Simulation summary

Ca2CuAuO4 in P4/mmm, no. 123 | HISS | volume: 13.6 Å³ per atom
GaN (gallium nitride), -1.2% uniaxial strain along [1-100] | DFT (r2SCAN) | volume: 11.4 Å³ per atom [measured: unstrained GaN (P63mc): volume = 11.52 Å³/atom (diffraction)]
Ta2VMoGa2 in P-4m2, no. 115 | DFT (r2SCAN) | volume: 15.7 Å³ per atom
Na2SnCl6 (sodium hexachlorostannate) in P-31m, no. 162 | DFT-PBEsol | volume: 25.2 Å³ per atom